PBE gives a neutral Sc interstitial in Ba2CuScO4 (P4/mmm) (32-atom cell) a calculated maximum bandgap in the neighbourhood of the Fermi energy of 0.830 eV and a calculated energy gap between occupied and unoccupied states of 0.830 eV.

HSE06 predicts that a thin (110)-oriented layer of AgGaS2 (silver gallium sulfide) (slab thickness of about 8 Å, surface indexed in the ordered cell) has a calculated minimum direct energy gap of 2.819 eV.

PBE+D3(BJ) predicts that an ultrathin sheet of rhombohedral GaS (gallium sulfide) (R-3m, no. 166) (2 ML) has an avg. NN distance rNN of 2.346 Å, a height difference Δz between the highest and lowest atoms of 12.32 Å and a mean interlayer distance of 7.699 Å.

PBEsol predicts that the (010) surface of orthorhombic PbSn3O8 (lead tin oxide) (Cmmm, no. 65) (6.8 Å thick film) has a surface energy σ of 0.87 J m⁻².

PBEsol predicts that the (11-20) surface of Ga2AlAs2Sb (P3m1) (6.3 Å film) has an E_vac − E_CBM of 4.77 eV.

PBE predicts that the (001) surface of orthorhombic PtGe2 (platinum germanide) (Pnnm, no. 58) (7.3 Å thick film) (remark: doubtful: it includes the strain energy of another functional's geometry) has a surface energy σ of 0.99 J m⁻².

PBE gives monoclinic ScGaAl2N4 (scandium gallium aluminum nitride) (P2/m, no. 10) a theoretical density of 4.874 g/cm³, an avg. NN distance rNN of 2.080 Å, an average distance between Sc and its 6 nearest neighbours of 2.193 Å and an average distance between Ga and its 6 nearest neighbours of 2.162 Å.

PBE+D3 predicts that the neutral Zn vacancy in defect chalcopyrite ZnAl2Se4 (35-atom cell, chemical potentials of the pure elements) (remark: doubtful: it includes the strain energy of another functional's geometry) has an E_form of 3.39 eV.

PET-MAD-S 1.6 (machine-learned potential) predicts that the neutral Al vacancy (next to 10 Al and 2 Mg) in orthorhombic intermetallic MgAl3 (Cmmm, no. 65) (Al-rich limit, 32-atom supercell) has an E_form of 0.70 eV.

PET-OMat-S (machine-learned potential) gives hexagonal Pt6Si2Ge (P-6, no. 174) a Debye temperature ΘD from the average sound velocity of 213.3 K.

PBEsol predicts that the (11-20) surface of hexagonal HfVN2 (hafnium vanadium nitride) (P-6m2, no. 187) (4.5 Å thick film) has a workfunction of 3.59 eV.

PBE predicts that rhombohedral intermetallic Ti3Ni4 (R-3, no. 148) has a lattice constant a of 11.26 Å and a cell length c of 5.049 Å. In the lab, Ti3Ni4 (R-3) shows a = 11.177, c = 5.058 Å (293 K, diffraction).

EAM (force field) predicts that the (001) surface of W2Re (Fmmm) (19.9 Å film) has a surface energy σ of 2.50 J m⁻².

PBE gives monoclinic W3VO8 (tungsten vanadium oxide) (Cm, no. 8) (remark: doubtful: it includes the strain energy of another functional's geometry) a formation enthalpy of -1.91 eV/atom.

HSE06@PBE predicts that rhombohedral ZnSiN2 (R3m, no. 160) has a calculated minimum direct energy gap of 2.223 eV.

PW91 gives a (001) film of YNi (about 11 Å thick) a workfunction of 2.48 eV.

PBE gives hexagonal intermetallic TiAl (P-6m2, no. 187) a N(E) within ~0.2 eV of EF of 1.285 states/eV per atom and a mean carrier speed at the Fermi energy of 2.898 10⁵ m/s.

MACE-MPA-0 (machine-learned potential) gives monoclinic intermetallic Nb2W3Mo2 (C2/m, no. 12) a cell volume per atom of 16.5 Å³/atom.

PBEsol predicts that CaMg3Se4 (Pm-3m) has a formation enthalpy of -1.41 eV/atom.

r2SCAN predicts that the (001) surface of FeSi-type RuSi (P213) (7.0 Å film) has a workfunction of 4.66 eV.

vdW-DF-cx predicts that the (10-10) surface of trigonal Ti2VCN2 (P-3m1, no. 164) (10.4 Å thick film) (remark: doubtful) has a workfunction of 3.65 eV.

PBEsol predicts that a neutral Ge-on-Si antisite in trigonal SnGe4Si (P3m1, no. 156) (24-atom cell, chemical potentials of the pure elements) has an E_form of -0.13 eV.

r2SCAN predicts that the (100) surface of rutile GeO2 (P42/mnm) (8.9 Å film) has an ionisation energy of 8.84 eV.

PBE gives tetragonal intermetallic TiRu2Al (P4/mmm, no. 123) (remark: doubtful: it includes the strain energy of another functional's geometry) a formation enthalpy of -0.72 eV/atom.

PBEsol+D3(BJ) gives the (100) surface of orthorhombic ordered Ge0.5Si0.5O2 (Cmmm, no. 65) (12.3 Å thick film) an E_vac − E_CBM of 5.77 eV.

PET-OMAD-S (machine-learned potential) predicts that WRuO4 (Cmmm) has a shear modulus (VRH average) of 75.71 GPa and an E_Hill of 207.2 GPa.

MACE-MPA-0 (machine-learned potential) predicts that the (100) surface of PtNiGeSi (Pmn21) (5.2 Å film) has a surface energy σ of 1.36 J m⁻².

vdW-DF-C09 gives the (110) surface of HfZrO4 (I41/a) (3.6 Å film) (remark: doubtful: it includes the strain energy of another functional's geometry) a surface energy σ of 1.29 J m⁻².

SevenNet-l3i5 (machine-learned potential) gives TaNiSi (F-43m) a formation enthalpy of -0.44 eV/atom.

PBEsol predicts that cubic ordered Nb3Al0.5In0.5 (Pm-3, no. 200) has a N(E) within ~0.4 eV of EF of 1.287 states/eV per atom.

PBE gives trigonal In3AlGa2N6 (indium aluminum gallium nitride) (P31m, no. 157) a direction-averaged hole mass mh (harmonic mean) of 0.221 m₀, a shear modulus (VRH average) of 71.27 GPa, an E_Hill of 183.3 GPa, a highest zone-center phonon frequency of the computed cell of 674.9 cm⁻¹, an enthalpy of mixing ΔH_mix from the P3m1 end members InGaN2 and InAlN2 of -1.272 meV/atom and a VRH Poisson's ratio of 0.286.

revPBE gives tetragonal Zr2SnGeO8 (I-42m, no. 121) a direction-averaged hole mass mh (harmonic mean) of 2.189 m₀.